Computed values

[MACE-MPA-0 (machine-learned potential)] AuCuAl4 in Cccm, no. 66 (remark: without LO-TO splitting): highest-frequency Γ mode without LO–TO splitting = 294 cm^-1
[HSE06@PBE] wurtzite ZnO, -0.8% uniaxial strain along [1-100]: theoretical electronic band gap = 2.45 eV; vs experiment: unstrained ZnO (P63mc): band gap 3.37 eV (300 K)
[MACE-MPA-0 (machine-learned potential)] ScPb2TaO6 in Pmm2, no. 25, -1% biaxial strain in the (001) plane: energy relative to the unstrained structure = 1.851 meV per atom, average in-plane normal stress (+ tensile, − compressive) = -2.010 GPa
[DFT (r2SCAN)] L12 Pt3Sn in Pm-3m, no. 221: lowest Γ-point phonon frequency excluding acoustic modes (imaginary reported as negative) = 86.97 cm^-1
[DFT (PBE)] TiAg in Pm-3m, no. 221: volume = 17.7 Å3/atom; vs experiment: TiAg (P4/mmm): volume 17.17 Å³/atom (diffraction)
[DFT (PBE)] Cd5Se2Te3 in R3m, no. 160: theoretical electronic band gap = 0.16 eV; vs experiment: CdSe0.4Te0.6 (alloy): band gap 1.32 eV (minimum of gap versus composition)
[PET-OMat-S (machine-learned potential)] SnSe, free-standing 2D crystal, on the lattice of GeSe (remark: without LO-TO splitting): highest-frequency Γ mode without LO–TO splitting = 180 cm^-1
[DFT (PBE)] WSTe in R3m, no. 160: theoretical electronic band gap = 0.52 eV